Crystal	Space group	System	Functional	Remark	Result	measured
α-quartz SiO2	P3121	(0001) surface, 5.5 Å film	GGA-PBE	-	valence band maximum below the vacuum level 8.29 eV	SiO2 (amorphous): ionisation energy = 9.4 eV
NiSi2	Fm-3m	Ge substituting for Si, 1 in 16	GGA-PBEsol	-	electronic DOS in a window of about ±0.4 eV centered on the Fermi energy 0.295 states/eV per atom	-
LiCd	R-3m	-	GGA-PBEsol	-	unit-cell edge length a 3.000 Å; unit-cell edge length c 14.38 Å; ρ<sub>calc</sub> 5.306 g/cc; average distance from each atom to its closest neighbor 2.957 Å; shortest interatomic distance 2.957 Å	-
BaSrF<sub>2</sub>Cl<sub>2</sub>	Imma	-	GGA-PBE	-	mean bond length at the Sr site for 4-fold coordination 2.509 Å	-
Ni4GeSi	Pmn21	Al substituting for Si, 1 in 4	AM05	-	electronic DOS in a window of about ±0.4 eV centered on the Fermi energy 0.446 states/eV per atom	-
O'3-sodium nickelate	-	(100) face, thickness t = 7.5 Å	LDA	-	net magnetization 0.25 Bohr magnetons per atom	-
hafnium zirconate	Pc	neutral vacant oxygen site (site 2 of 4), 24 atoms/cell	GGA-PBEsol	-	average outward displacement of the defect's nearest neighbors 0.015 Å; maximum host-atom displacement 0.081 Å	-
TaWS<sub>4</sub>	Cm	two-dimensional crystal, 1L	PBE+D3(BJ)	-	work function φ 5.80 eV	-
ZrTiSi<sub>4</sub>	P2<sub>1</sub>/m	(010) face, thickness t = 7.3 Å	r2SCAN+rVV10	-	electronic DOS in a window of about ±0.2 eV centered on the Fermi energy 0.420 states/eV per atom	-
alpha-Ti	P63/mmc	Sc substituting for Ti, 1 in 36	GGA-PBE	-	unit-cell edge length a 2.949 Å; unit-cell edge length c 4.663 Å; ⟨d<sub>NN</sub>⟩ (dopant site, 12-fold coordination) 2.959 Å; lattice volume change on a per-atom basis 0.857 %	-
AgCuF<sub>4</sub>	P2<sub>1</sub>/c	(001) face, thickness t = 10.6 Å	LDA	-	average distance from each atom to its closest neighbor 1.874 Å; vertical distance between the film's topmost and bottommost nuclei 9.519 Å; shortest interatomic distance 1.819 Å	-
MoSeTe	R3m	two-dimensional crystal, 1L	rSCAN	doubtful	CBM depth below vacuum 4.27 eV	-
La<sub>5</sub>Pb<sub>3</sub>Cl	P6<sub>3</sub>/mcm	silicon incorporated on the lead sublattice, site fraction 1/12	r²SCAN	-	energy of substitution 0.46 eV	-
MoSi	P2<sub>1</sub>3	-	GGA-PBE	doubtful: the average over energy may be far from the value at the Fermi level itself, and can even change the other way	electronic DOS in a window of about ±0.4 eV centered on the Fermi energy 0.662 states/eV per atom	-
bcc molybdenum	-	(110) face, thickness t = 6.6 Å	GGA-PBE	-	work function φ 4.67 eV	work function = 4.95 eV ((110) face)
SiCO<sub>4</sub>	Cc	-	MACE-MPA-0 (machine-learned potential)	-	formation energy per atom -1.96 eV per atom	-